First-principles data

formula, space group, case, theory, remark, result, experiment
MnPdS2, "R-3m, no. 166", -, r²SCAN, -, density of states within about 0.2 eV of the Fermi level 0.377 states/eV per atom; mean Fermi velocity 3.384 10⁵ m/s; spin polarisation near the Fermi level 26.19 %; largest spin moment on one atom 3.323 μB, -
Nb3Mo13, Pm-3m, -, rev-vdW-DF2, -, density of states within about 0.4 eV of the Fermi level 0.520 states/eV per atom, -
CuWO4, P21/c, "Nb substituting for W, 1 in 4", r²SCAN, not the ground state, lattice constant a 5.413 Å; lattice constant b 4.637 Å; lattice constant c 5.622 Å; mean distance from the doped site to its 6 nearest neighbours 1.993 Å; change in volume per atom -0.569 %, -
La2Pd4GeAs3, "P-4m2, no. 115", "neutral Pd vacancy (V_Pd) (site 3 of 3), vs. pure elements, 30 atoms/cell", MACE-MPA-0 (machine-learned potential), -, defect formation energy 1.11 eV, -
ordered Ga0.2Al0.8N(110) slab, "I4/m, no. 87", d_slab = 4.6 Å, LDA, -, electron affinity 3.83 eV, -
Cs3GaP2, "P21/c, no. 14", "Si substitutional on Ga (Si_Ga) (site 1 of 2), sublattice concentration 1/8", r2SCANh, -, theoretical gap between filled and empty levels 0.898 eV; net spin moment of the cell 1 μB; largest spin moment on one atom 0.134 μB, -
MgCd2ZnSe4, Pm, -, HSE, -, theoretical widest gap near the Fermi level 2.060 eV; theoretical gap between filled and empty levels 2.060 eV, -
Pr2BiO2, "I4/mmm, no. 139", -, HSE, -, density of states within about 0.2 eV of the Fermi level 0.130 states/eV per atom; spin polarisation near the Fermi level 4.64 %; largest spin moment on one atom 1.879 μB, -
Fe5NiB6, "Amm2, no. 38", "neutral Fe vacancy (V_Fe) (site 2 of 3), vs. pure elements, 36 atoms/cell", HSE, doubtful: it includes the strain energy of another functional's geometry, defect formation energy 1.36 eV, -
Ba2NH, R3m, "O substituting for N, 1 in 7", r²SCAN, doubtful, net spin moment of the cell 0.001 μB; largest spin moment on one atom 0.000 μB, -
CaTi2O4, "Cmcm, no. 63", -, AM05, -, density of states within about 0.4 eV of the Fermi level 0.429 states/eV per atom, -
Rb2PdH4, "P42/mnm, no. 136", -, BLYP, -, volume 23.0 Å³ per atom, volume = 20.60 Å³/atom (diffraction)
GaBNP, P3m1, "(11-20) surface, 9.5 Å film", GGA-PBEsol, -, ionization potential 5.08 eV, -
MgZr3N, Pmmm, "neutral Zr-on-Mg antisite, 30-atom cell, from the pure elements", HSE, doubtful: it includes the strain energy of another functional's geometry, defect formation energy 0.68 eV, -
Pb2SnSe3, "Cmmm, no. 65", -, GGA-PBEsol, -, theoretical band gap 0.00 eV, "Pb2SnSe3 (alloy, Fm-3m): band gap = 0.1 eV (film, doped, 2 K, infrared Landau-level magneto-spectroscopy)"
Rb2Zn2OS2, "C2/m, no. 12", -, r²SCAN, -, theoretical widest gap near the Fermi level 2.886 eV; theoretical gap between filled and empty levels 2.886 eV, -
CrPd3Cu3(0001) slab, "P63/m, no. 176", d_slab = 11.0 Å, HSE, "not the ground state; doubtful: the cells may be in different spin or electronic states, so their differences needn't come from the stated change", net moment 0.60 μB per atom, -
MgAg2In, "Fm-3m, no. 225", "Au substitutional on Ag (Au_Ag), sublattice concentration 1/16", PET-OMat-S (machine-learned potential), -, substitution energy -0.53 eV, -
KRbGeI4, "Cmcm, no. 63", -, PET-MAD-S 1.6+D3(BJ) (machine-learned potential), -, elastic Debye temperature 125.1 K, -
Ta2RuFe3, P63/mmc, "neutral Fe vacancy, 36-atom cell", r2SCAN+rVV10, -, density of states within about 0.4 eV of the Fermi level 0.975 states/eV per atom; spin polarisation near the Fermi level 3.41 %; net spin moment of the cell 39.26 μB; largest spin moment on one atom 2.621 μB, -
Sc3Pd12Sb, "P4/mmm, no. 123", "neutral Pd vacancy (V_Pd) (site 5 of 5), vs. pure elements, 32 atoms/cell", SevenNet-0 (machine-learned potential), -, defect formation energy 1.10 eV, -
Pd4BiAs3(010) slab, "Imm2, no. 44", d_slab = 6.0 Å, GGA-PBEsol, -, work function 5.00 eV, -
W5Ag(100) slab, "Cmmm, no. 65", d_slab = 9.1 Å, GGA-PBEsol, -, work function 5.00 eV, -
ZrCoCu4, "F-43m, no. 216", "neutral Co vacancy (V_Co), supercell size: 24 atoms", GGA-PBEsol, -, density of states within about 0.4 eV of the Fermi level 0.687 states/eV per atom; spin polarisation near the Fermi level -26.35 %; largest spin moment on one atom 0.734 μB, -
Ta4AlC3, P63/mmc, -, GGA-PBEsol, -, density of states within about 0.4 eV of the Fermi level 0.313 states/eV per atom, -
Au4InSn2Sb, "Pmm2, no. 25", -, HSE, -, density of states within about 0.4 eV of the Fermi level 0.350 states/eV per atom, -
ordered In0.75Ga0.25Sb, "P-4m2, no. 115", -, r²SCAN, -, lattice constant a 4.569 Å; lattice constant c 12.89 Å, -
BaScAuSe3(010) slab, "P21/m, no. 11", d_slab = 8.1 Å, r2SCAN+SOC, -, ionization potential 5.00 eV, -
YCo2BGe, "I4mm, no. 107", -, MACE-MPA-0 (machine-learned potential), without LO-TO splitting, top optical phonon 447 cm⁻¹, -
Mg3Au2In4, "C2/m, no. 12", -, GGA-PBEsol, -, volume 22.1 Å³ per atom, -
MgZn2SeTe2, "P3m1, no. 156", "neutral H at an interstitial site (H_i), supercell size: 24 atoms", r²SCAN, "doubtful: the moment doesn't fit the electron count, so bands are partly filled on this k-mesh", net spin moment of the cell 0.525 μB; largest spin moment on one atom 0.086 μB, -
MgO, Fm-3m, "Co substituting for Mg, 1 in 27", mBJ, -, net spin moment of the cell 3 μB; largest spin moment on one atom 2.726 μB, -